Calculated properties

At the r2SCAN level, Ru2MoNb3 (Cmmm) (-0.75% (001) biaxial strain) shows an atomic volume of 15.9 Å3/atom.
At the r2SCAN level, In4AlP5 (Imm2) shows an atomic volume of 24.6 Å3/atom.
According to r2SCAN+D3(BJ)-ATM, LaLuNb2S8 (I-4) (remark: doubtful: it includes the strain energy of another functional's geometry) has an enthalpy of mixing ΔH_mix from the I41/a end members LaNbS4 and LuNbS4 of 10.35 meV per atom.
According to PET-OMat-S (machine-learned potential), ordered MnS0.4Te0.6 (R3m) (remark: not the ground state) has a VRH shear modulus G of 9.92 GPa, a Young's modulus E in the Hill approximation of 26.64 GPa, a stiffness matrix element C11 of 42.43 GPa, a stiffness matrix element C12 of 19.83 GPa, a stiffness matrix element C13 of 18.70 GPa and a stiffness matrix element C33 of 56.07 GPa.
According to GW (G₀W₀@LDA), rock-salt NaCl (Fm-3m) ((110) in-plane biaxial strain of +2.4%, no out-of-plane cell relaxation) has a calculated band gap of 7.87 eV. Experimentally, unstrained NaCl (Fm-3m) has a band gap of 8.5 eV.
At the r2SCAN level, BaAl2S4 (Cccm) shows a directionally averaged hole effective mass (harmonic mean) of 0.891 m₀.
At the PBEsol level, ordered Mg2Ta0.5Nb0.5N3 (C2) shows an electron band mass of 0.60 m₀.
At the PBEsol level, hexagonal yttrium(III) oxide (P-3m1) (at p = 8 GPa) shows an atomic volume of 12.6 Å3/atom. Experimentally, Y2O3 (Ia-3) at ambient pressure has a volume of 14.90 Å³/atom (295 K, diffraction).
According to HSE06+D3(BJ), WTiV2S8 (Pmm2) has an atomic volume of 16.7 Å3/atom.
At the r2SCAN+SOC level, Cd4LaY (F-43m) shows an electronic density of states near the Fermi level (within about 0.2 eV) of 0.714 states/eV per atom.
At the PET-OMAD-S (machine-learned potential) level, InAl4P5 (R3m) (at 4.5 GPa) shows a lowest q = 0 optical phonon frequency ν_opt (minus sign if imaginary) of 44.75 cm^-1.
According to HSE06, LuMn2Si2 (I4/mmm) has an electronic density of states near the Fermi level (within about 0.2 eV) of 0.227 states/eV per atom, a spin polarization near EF of -25.96 % and a largest single-site spin moment (m_max) of 3.915 μ_B.
According to r2SCAN+D3(BJ), Al2Zn3S5Se (R3) (-1% (0001) biaxial strain) has an average high-frequency dielectric constant of 5.106, a directionally averaged long-wavelength refractive index of 2.260 and a linear birefringence (e-ray index minus o-ray index) of 0.024.
According to HSE06, InCr2 (I4/mmm) has a lowest q = 0 optical phonon frequency ν_opt (minus sign if imaginary) of 166.2 cm^-1.
At the AM05 level, ordered Mg0.25Zn0.75S0.625Se0.375 (P3m1) (remark: doubtful: it includes the strain energy of another functional's geometry) shows an E_f of -0.84 eV/atom.
At the PBEsol level, NiZrB4 (Cmmm) shows an electronic density of states near the Fermi level (within about 0.4 eV) of 0.302 states/eV per atom, a VRH shear modulus G of 167.1 GPa, a Young's modulus E in the Hill approximation of 411.3 GPa, a ν (Hill average) of 0.231, a vL (polycrystal) of 8.825 km s⁻¹ and a transverse acoustic velocity vT in polycrystalline form of 5.223 km s⁻¹.
At the LDA level, Hg2MgS3 (Imm2) (remark: doubtful: it includes the strain energy of another functional's geometry) shows an E_f of -0.65 eV/atom.
According to GFN1-xTB (tight binding), 3R-MoSSe (R3m) (at p = 2 GPa) (remark: doubtful: it relaxed to a cell whose proportions differ from the given one's by over 8%) has a lowest q = 0 optical phonon frequency ν_opt (minus sign if imaginary) of 174.2 cm^-1.
According to optB86b-vdW, SnF2Cl2 (P2/c) (at 4.5 GPa) has a calculated min. direct gap of 2.354 eV.
At the r2SCAN level, Al3B2Sb5 (Imm2) shows a volumetric mass density of 4.809 g/cm^3, a mean nearest-neighbour distance of 2.430 angstrom, a length of lattice vector a of 4.076 angstrom, a b-axis length of 20.85 angstrom, a lattice constant c of 5.780 angstrom and a mean radius of the first coordination shell around the antimony site of 2.480 angstrom.
At the PBEsol level, CsIrS2 (R3m) shows an E_f of -0.74 eV/atom.
At the LDA level, ordered MgSi0.5Ge0.5Sb2 (I-4) shows a directionally averaged hole effective mass (harmonic mean) of 0.114 m₀, a VRH shear modulus G of 19.03 GPa, a Young's modulus E in the Hill approximation of 50.39 GPa, a highest phonon frequency at q = 0 for the cell used in the calculation of 337.0 cm^-1, an enthalpy of mixing ΔH_mix from the I-42d end members MgGeSb2 and MgSiSb2 of -0.414 meV per atom and a ν (Hill average) of 0.324.
At the rev-vdW-DF2 level, B2 iron monosilicide ((111) in-plane biaxial strain of +2%, no out-of-plane cell relaxation) shows an electronic density of states near the Fermi level (within about 0.2 eV) of 0.372 states/eV per atom, an energy difference ΔE with respect to the unstrained lattice of 12.47 meV per atom and an avg. in-plane stress (+ = tension) of 9.286 GPa.
At the PBEsol level, Zn2PSe4 (I-42m) shows a lowest q = 0 optical phonon frequency ν_opt (minus sign if imaginary) of -94.64 cm^-1.
According to TASK, Al2GaIn3As6 (P3m1) has a calculated band gap of 1.02 eV.
At the PET-OMAD-S (machine-learned potential) level, Sn2CdSrO6 (R3) shows a VRH shear modulus G of 43.88 GPa, a Young's modulus E in the Hill approximation of 117.6 GPa, a highest phonon frequency at q = 0 for the cell used in the calculation of 600.1 cm^-1, an enthalpy of mixing ΔH_mix from the R-3 end members CdSnO3 and SrSnO3 of -2.999 meV per atom, a ν (Hill average) of 0.341 and a vL (polycrystal) of 5.316 km s⁻¹.
According to HSE06, TiRuO3 (R-3) has a B0 of 237 GPa.
At the MN12-L level, ordered LaSe1.5S0.5 (Imm2) shows a calculated band gap of 1.42 eV.
At the PBEsol level, Cu2O (Pn-3m) (+2.25% uniaxial strain along [111]) shows a lowest q = 0 optical phonon frequency ν_opt (minus sign if imaginary) of 66.35 cm^-1.
At the r2SCAN level, stannite CCdTS (I-42m) (under uniaxial strain of +2.4% in the [100] direction) (remark: without LO-TO splitting) shows a highest phonon wavenumber at q = 0 (without LO–TO splitting) of 343 cm^-1.
At the r2SCAN level, PtSi (C2/m) shows a length of lattice vector a of 6.732 angstrom, a b-axis length of 3.873 angstrom, a lattice constant c of 5.450 angstrom, a volumetric mass density of 11.45 g/cm^3, a mean nearest-neighbour distance of 2.378 angstrom and a cell angle beta (conventional cell) of 114.3 degrees. In experiments on PtSi (MnP type, Pnma), the density is 12.4 g/cm³.
According to HISS, BiZn2SbO6 (R-3) has a calculated min. direct gap of 4.422 eV.